## H3NaOTa (space group P-1, #2)
HSE06 hybrid DFT results
calculated band-gap energy: 0.00 eV

## Al2GaP3 (space group P3m1, #156), using the GaAl2As3 cell parameters
DFT (PBEsol) results
calculated band-gap energy: 1.39 eV

## orthorhombic BaH2
HSE06@PBE results
calculated band-gap energy: 3.67 eV

## Ba2TiSnO6 (space group P4/mmm), +1% uniaxial strain along [001]
r2SCAN+rVV10 results
calculated band-gap energy: 2.94 eV

## ordered Ge0.5Si0.5O2 (space group P2_1, #4), uniaxially strained by -0.8% along [001]
RPBE+D3 results
calculated band-gap energy: 4.30 eV

## Sr2TiNbO6 (space group P4/mmm), +1.2% uniaxial strain along [001]
DFT (PBEsol) results
calculated band-gap energy: 0.00 eV

## orthorhombic perovskite NbO3Rb
HSE06@PBE results
calculated band-gap energy: 4.02 eV

## BaSrHfTiO6 (space group F-43m)
revPBE results
calculated band-gap energy: 2.52 eV

## AsBiGa2 (space group P-4m2, #115)
HSE06 hybrid DFT results
calculated band-gap energy: 0.00 eV

## CFeGaMn2 (space group P4/mmm, #123)
DFT (PBEsol) results
calculated band-gap energy: 0.00 eV

## Ba2O6SnZr (space group Fm-3m, #225)
HSE06@PBE results
calculated band-gap energy: 6.06 eV
measured: BaZr0.5Sn0.5O3 (alloy, Pm-3m): band gap 4.2 eV (UV-vis diffuse reflectance at room temperature)

## HfMoSe2Te2, freestanding sheet
DFT (PBEsol) results
calculated band-gap energy: 0.00 eV